Computed values

At the M08-SO level, Ag2InGaSeTe3 (P1) (at 6 GPa) shows a calculated band gap E_g of 3.0 eV.
According to r2SCAN, ordered Cd0.125Hg0.5Zn0.375Te (R3m) has a calculated band gap E_g of 0.2 eV.
According to HSE06, ordered InAl0.5Ga0.5Se3 (P1) (under 2 GPa) has a calculated band gap E_g of 2.0 eV.
At the HSE06 level, Zn2Y3Si (P4/mmm) shows a calculated band gap E_g of 0.0 eV.
According to PBEsol, Ga2NAs (P-4m2) (shear strain of +3% between the [110] and [001] directions) has a calculated band gap E_g of 0.0 eV.
At the HSE06 level, ordered GaP0.25As0.5Sb0.25 (R3m) (with the lattice vectors of In4PAs2Sb) shows a calculated band gap E_g of 0.0 eV.
According to PBEsol, In2AuSrGe (I4mm) ([110] axis strained uniaxially by +1%) has a calculated band gap E_g of 0.0 eV.
At the r²SCAN+rVV10 level, ordered Hf1.5Ti0.5CN (Pmm2) (with the lattice vectors of Hf3ZrC2N2) shows a calculated band gap E_g of 0.0 eV.
According to PBE0-1/3+SOC, Pt4Ti2HfAs4 (I-42m) has a calculated band gap E_g of 2.4 eV.
Experiment gives unstrained TiNi (martensite, P21/m) a band gap of 0 eV (metallic, no gap). According to LDA, TiNi (P2_1/m) (+2% [100] uniaxial strain, lateral dimensions fixed) has a calculated band gap E_g of 0.0 eV.
At the LDA level, AgSrO2 (P4/mmm) (+1.6% [001] uniaxial strain, lateral dimensions fixed) shows a calculated band gap E_g of 0.0 eV.
At the HISS level, ordered Cs0.5K0.5Na0.75Li0.25Te (Fmm2) shows a calculated band gap E_g of 3.1 eV.
At the HSEsol level, Na2MgHgF6 (R3) shows a calculated band gap E_g of 4.9 eV.
In the lab, ZnTe (F-43m) shows a band gap of 2.3 eV (zincblende). At the rMS-RPBEl level, ZnTe shows a calculated band gap E_g of 1.3 eV.
At the B3LYP level, half-Heusler PdYSb ((001) plane strained biaxially by -2.4%) shows a calculated band gap E_g of 0.8 eV.
When unstrained SiC (3C) is measured, the band gap is 2.3 eV (indirect; same value listed for 0 K and room temperature). According to PBEsol+D3(BJ), SiC (P3m1) (+3% uniaxial strain along [11-20]) has a calculated band gap E_g of 1.5 eV.
According to TASK, Ag4OBrI (I4mm) (with the lattice vectors of Na4OBrI) has a calculated band gap E_g of 0.7 eV.
At the r²SCAN+D3(BJ)-ATM level, Rh6Lu2YCa3 (Cmmm) shows a calculated band gap E_g of 0.0 eV.
At the PBEsol level, Na3Ta2BiO9 (P-3m1) shows a calculated band gap E_g of 1.8 eV.
Measurements on unstrained V2ZnO6 (C2/m) find a band gap of 2.09 eV (powder, diffuse reflectance). At the WC level, V2ZnO6 (Amm2) ((001) plane strained biaxially by -1%) shows a calculated band gap E_g of 1.5 eV.
At the rVV10 level, SbSeCl (C2/m) shows a calculated band gap E_g of 0.6 eV.
At the HSE06@PBE level, ordered Mg0.5Cd0.5S0.5Se0.5 (P3m1) (under 6 GPa) shows a calculated band gap E_g of 3.0 eV.
According to r²SCAN+rVV10, Al2AuPdTa2 (C2/m) has a calculated band gap E_g of 0.0 eV.
According to GW (G₀W₀@HSE06), AgScSrS3 (Cmcm) (with the lattice vectors of SrScAgSe3) has a calculated band gap E_g of 3.1 eV.
At the PBEsol level, TlSb2O4Br (P4/mmm) shows a calculated band gap E_g of 0.6 eV.
According to r²SCANh, SiTeS (I2_12_12_1) has a calculated band gap E_g of 2.0 eV.
At the r2SCAN level, PbSnSi2CGe3 (Cm) shows a calculated band gap E_g of 0.0 eV.
At the HSE03+SOC level, Ni2LuSi2 (I4/mmm) ([100] axis strained uniaxially by -2%) shows a calculated band gap E_g of 0.0 eV.
According to PBEsol, AgCu2Ga (P-6m2) has a calculated band gap E_g of 0.0 eV.
According to PBEsol+D3(BJ), K6B2SbAsP2 (P1) has a calculated band gap E_g of 1.4 eV.
At the Hartree-Fock+SOC level, BiGaZn2O6 (R3) shows a calculated band gap E_g of 11.0 eV.
At the HSE06 level, ordered Hg0.25Zn0.75S (Amm2) shows a calculated band gap E_g of 2.1 eV.